Calculated properties

CaZn2NSb (space group Pmmm, orthorhombic) / PET-OMAD-S (machine-learned potential) (remark: without LO-TO splitting) / maximum zone-center phonon frequency (no LO-TO splitting) 335 cm-1
Ga2NP (space group P3m1, trigonal), with the lattice vectors of Al2NP / PET-OMat-S (machine-learned potential) (remark: without LO-TO splitting) / maximum zone-center phonon frequency (no LO-TO splitting) 570 cm-1
rock-salt BaSe (space group Fm-3m), +2.4% biaxial strain in the (001) plane, other dimensions held / MACE-MPA-0 (machine-learned potential) (remark: without LO-TO splitting) / maximum zone-center phonon frequency (no LO-TO splitting) 105 cm-1 [expt.: unstrained BaSe (Fm-3m): highest zone-centre phonon = 100 cm⁻¹ (infrared reflection TO mode)]
TaW5Mo2 (space group Pm, monoclinic) / MACE-MPA-0 (machine-learned potential) (remark: without LO-TO splitting) / maximum zone-center phonon frequency (no LO-TO splitting) 234 cm-1
MgAl2ZrO6 (space group Imm2) / SevenNet-0 (machine-learned potential) (remark: without LO-TO splitting) / maximum zone-center phonon frequency (no LO-TO splitting) 741 cm-1
rock salt InAs (space group Fm-3m, cubic) / DFT-LDA (remark: without LO-TO splitting) / maximum zone-center phonon frequency (no LO-TO splitting) 125 cm-1 [expt.: InAs (F-43m): highest zone-centre phonon = 214.8 cm⁻¹]
SnGe (space group Fm-3m) / PET-MAD-S 1.6 (machine-learned potential) (remark: without LO-TO splitting) / maximum zone-center phonon frequency (no LO-TO splitting) 102 cm-1
WMo (space group Cmmm, orthorhombic), uniaxially strained by +1% along [001] / DFT (PBE) (remark: without LO-TO splitting) / maximum zone-center phonon frequency (no LO-TO splitting) 235 cm-1
AuAlBr4 (space group Cmmm, orthorhombic) / PET-OMAD-S+D3(BJ) (machine-learned potential) (remark: without LO-TO splitting) / maximum zone-center phonon frequency (no LO-TO splitting) 319 cm-1
MgIn2HfO6 (space group P-3m1, trigonal), uniaxial [11-20] strain of +2.25%, laterally clamped / r2SCAN meta-GGA (remark: without LO-TO splitting) / maximum zone-center phonon frequency (no LO-TO splitting) 672 cm-1
InB2AlP4 (space group Amm2, orthorhombic), uniaxially strained by +2% along [001] / PET-MAD-S 1.6+D3(BJ) (machine-learned potential) (remark: without LO-TO splitting) / maximum zone-center phonon frequency (no LO-TO splitting) 676 cm-1
ZnSiN2 (space group P3m1, trigonal) / DFT (PBE) (remark: without LO-TO splitting) / maximum zone-center phonon frequency (no LO-TO splitting) 988 cm-1
WMoFeB2 (space group Cmmm) / SevenNet-l3i5 (machine-learned potential) (remark: without LO-TO splitting) / maximum zone-center phonon frequency (no LO-TO splitting) 570 cm-1
B2 ZrRu (space group Pm-3m) / SCAN (remark: without LO-TO splitting) / maximum zone-center phonon frequency (no LO-TO splitting) 190 cm-1
InScO3 (space group R3c, rhombohedral) / SevenNet-0 (machine-learned potential) (remark: without LO-TO splitting) / maximum zone-center phonon frequency (no LO-TO splitting) 599 cm-1
anatase (TiO2) / GFN1-xTB (tight binding) (remark: without LO-TO splitting) / maximum zone-center phonon frequency (no LO-TO splitting) 536 cm-1 [expt.: highest zone-centre phonon = 639 cm⁻¹ (anatase, powder, Raman)]